Simulation summary

Ca$_6$SiN$_2$Se [Cmmm] | DD-r2SCANH with spin-orbit coupling | calculated energy band gap: 1.14 eV
KTeSe [I-42d] | DFT-HSE06 | calculated energy band gap: 1.56 eV
Nd$_2$SbTe$_3$ [P4mm] | r2SCAN+rVV10 (remark: 4f levels left out) | calculated energy band gap: 0.00 eV
SrB$_{12}$H$_{12}$ [P31c] | DFT-HSE06 | calculated energy band gap: 7.11 eV
BaCo$_2$Ge$_2$O$_7$ [Cmcm] | DFT-r2SCAN | calculated energy band gap: 1.58 eV
Bi2HgO4 [C2/m] | DFT-HSE06 | calculated energy band gap: 3.37 eV
CaPd$_3$P [Aea2] | DFT-r2SCAN | calculated energy band gap: 0.00 eV
Tl12V4As2O21 [P-31m] | DFT-HSE06 | calculated energy band gap: 3.29 eV
Ba2AsBr [R-3m] | DFT-HSE06 | calculated energy band gap: 1.78 eV
CuIn$_2$Se$_4$ [I$\bar{4}$] | r2SCAN+rVV10 | calculated energy band gap: 0.00 eV
La$_4$PtO$_5$ [P$\bar{3}$m1] | DFT-HSE06 | calculated energy band gap: 2.27 eV
SrPbF6 [R-3] | DFT-HSE06 | calculated energy band gap: 5.06 eV
PaGeS [P4/nmm] | DFT-r2SCAN | calculated energy band gap: 0.00 eV
YAgSe$_2$ [P$\bar{3}$m1] | DFT-HSE06 | calculated energy band gap: 1.86 eV
Mn2Ga2S5 [P-3m1] | DFT-HSE06 | calculated energy band gap: 1.49 eV [measured: band gap = 1.58 eV (powder, diffuse reflectance)]
Li2Hg2GePo5 [C2] | DFT-HSE06 | calculated energy band gap: 0.53 eV
NaGeP [P6$_3$mc] | DFT-PBE | calculated energy band gap: 0.49 eV
Li5AlB2 [P3m1] | DFT-PBE | calculated energy band gap: 0.00 eV
KGeP [P6$_3$mc], start: r²SCAN | GW (G₀W₀@r2SCAN) | calculated energy band gap: 1.67 eV
Cs$_2$Nb$_2$Se$_5$S [P2$_1$] | r2SCAN+rVV10 | calculated energy band gap: 0.20 eV
LuAgSe$_2$ [R3m] | DD-r2SCANH with spin-orbit coupling | calculated energy band gap: 2.27 eV
NaNbWO$_6$ [R3] | DFT-HSE06 | calculated energy band gap: 3.78 eV
CsLi$_2$Cl$_3$ [Imm2] | DFT-HSE06 | calculated energy band gap: 6.73 eV
KMnSb [Cmcm] | r2SCAN+rVV10 | calculated energy band gap: 1.12 eV